DFT results

formula  space group  method  remark  formation energy [eV per atom]  measured
Mg6HgSe3Te4  R3m  DFT (LDA)  doubtful: it includes the strain energy of another functional's geometry  -0.83  -
Ga2Zn2O5  R3m  DFT (r2SCAN)  -  -1.84  -
inverse Heusler Fe2CoSi  F-43m  DFT (r2SCAN)  -  -0.32  -
GaAgCaSe2S  P1  hybrid DFT (HSE06)  -  -1.08  -
WNi3Zn2  P4/mmm  hybrid DFT (HSE06)  doubtful: it includes the strain energy of another functional's geometry  -0.10  -
Ca2PH  P-3m1  hybrid DFT (HSE06)  -  -0.74  -
InAl3AsBi3  R3m  rev-vdW-DF2  -  -0.03  -
Sc2HfZnN  P4/mmm  DFT-PBEsol  -  -0.99  -
In2Ir2YMg  P-3m1  revTPSS  -  -0.37  -
HgPtNbLi  F-43m  PET-OMat-S (machine-learned potential)  -  -0.24  -
ZnCa2N2  C2/m  DFT-PBEsol  -  -0.70  ZnCa2N2 (I4/mmm): formation enthalpy -379 kJ/mol (298 K, calorimetry)
AlGa3Te6  P1  DFT (r2SCAN)  -  -0.43  -
Sr5AsP7  Cm  DFT (LDA)  doubtful: it includes the strain energy of another functional's geometry  -0.97  -
ScNaTe2  P63/mmc  hybrid DFT (HSE06)  -  -1.38  -
La2Ag2SiSn  P3m1  optB88-vdW  doubtful: it includes the strain energy of another functional's geometry  -0.52  -
Cu6ScY  P4/mmm  DFT (r2SCAN)  -  -0.10  -
TaRu2  P63/mmc  hybrid DFT (HSE06)  -  -0.31  -
InZrLu2O  P4/mmm  MACE-MPA-0 (machine-learned potential)  -  -1.34  -
WPbSrO6  P312  DFT-PBEsol  -  -1.98  -
Al4Au4Sc2YLa  C2/m  hybrid DFT (HSE06)  -  -0.83  -
PbGeO4  P21/c  BEEF-vdW  -  -1.11  -
Cu3Ru2  I4/mmm  SevenNet-l3i5 (machine-learned potential)  -  0.31  -
ordered BaZr0.5Hf0.5O3  P4/mmm  MS0  -  -3.57  -
Pt5PdTa4  Amm2  DFT (LDA)  doubtful: it includes the strain energy of another functional's geometry  -0.61  -
ordered Pb2SnSe0.5S0.5Te2  C2  hybrid DFT (HSE06)  -  -0.41  -
GdScO2  R-3m  DFT-PBEsol  -  -2.94  -
NbAlCa2O6  I4/m  MACE-MPA-0 (machine-learned potential)  -  -3.10  -
Al2MnCr3  P4mm  DFT (r2SCAN)  -  0.01  -
Cu2Pt  Fm-3m  TM  -  0.46  -
ordered HgSn0.5Ge0.5P2  I-4  PET-MAD-S 1.6 (machine-learned potential)  -  -0.01  -
AlRbSe2  I4/mcm  DFT (LDA)  -  -1.14  -
vanadium tetraphosphide  C2/m  DFT-PBEsol  -  -0.42  -